Calculated properties

Na₄SnO₃ (Cc) by DFT-r2SCAN → formation energy -1.5 eV per atom
BaMn₂O₄ (P2₁/m) by DFT (HSE06) → band gap of the HSE06 run from which G0W0 starts 3.05 eV
CaMg2P2 (P-3m1) by AFQMC on cohesion (against r2SCAN+rVV10) → correction by AFQMC to the cohesive energy -0.21 eV per atom
CaB₂C₂ (I4/mcm) by G0W0@r2SCAN → calculated excess of the least direct gap over the band gap by G0W0, before the exciton 0.59 eV
ilmenite AgSbO₃ (R3̄) by AFQMC on cohesion (with the RPA's size correction) → cohesive energy by AFQMC 3.897 eV per atom, share of the cohesive energy that comes from correlation 56 %
SrMg₂P₂ (P3̄m1) by DFT-r2SCAN → shear modulus 45 GPa, Young's modulus 107 GPa
w-BN by DFT-r2SCAN → shear modulus 405 GPa, Young's modulus 903 GPa [measured: BN (cubic, F-43m): shear modulus = 409 GPa (isotropic average); BN (hexagonal, P63/mmc): Young's modulus = 85.91 GPa (ceramic, 296 K, hot-pressed, anisotropic, parallel direction)]
delafossite CuFeO₂ (R3̄m) by r2SCAN+U → largest atomic moment 4.00 μB, magnetisation 0.00 T, lead of parallel spins over the best other order -10 meV per magnetic atom [measured: ordered moment = 4.4 μB (for Fe, by neutron diffraction), saturation moment per atom = 1.25 μB (delafossite, rhombohedral, powder, in a saturating field, 8 K, pulsed-field magnetization)]